Simulation summary

DFT (r2SCAN) predicts that BaO6SrTi2 (P4/mmm) has a volume of 12.3 Å³/atom.
DFT-PBE predicts that In4GaSb5 (R3m) has a volume of 35.2 Å³/atom.
DFT-PBEsol gives CdGe3S4 (R3m) a volume of 19.6 Å³/atom.
DFT-PBEsol predicts that Hg5S3Se2 (R3m) has a volume of 26.8 Å³/atom.
PET-OMAD-S (machine-learned potential) predicts that BiHf2Pb2Sr2 (Cc) has a volume of 29.2 Å³/atom.
PBE+D4 predicts that ClCs (Pm-3m) has a volume of 35.7 Å³/atom. Experiment gives it a volume of 35.04 Å³/atom (diffraction).
SevenNet-l3i5 (machine-learned potential) predicts that GeHfO8Sn2 (Immm) has a volume of 12.0 Å³/atom.
PET-OMat-S (machine-learned potential) gives Ni2Pt (P2/m) a volume of 12.6 Å³/atom.
DFT-PBE predicts that N2TaW (Imm2) has a volume of 10.6 Å³/atom.
MACE-MPA-0 (machine-learned potential) gives BaO6SnSrTi (Pmmm) a volume of 13.4 Å³/atom.
DFT-PBE gives zinc-blende CTi a volume of 13.2 Å³/atom. Experimentally, CTi (Fm-3m) has a volume of 10.13 Å³/atom (diffraction).
MACE-MPA-0 (machine-learned potential) predicts that Co5MoW2 (Cmmm) has a volume of 12.3 Å³/atom.